{"formula": "wurtzite InP", "sg": "#186", "xc": "DFT (PBEsol)", "atomic volume [Å3/atom]": 25.3, "observed": "InP (F-43m): volume 25.27 Å³/atom (diffraction)"}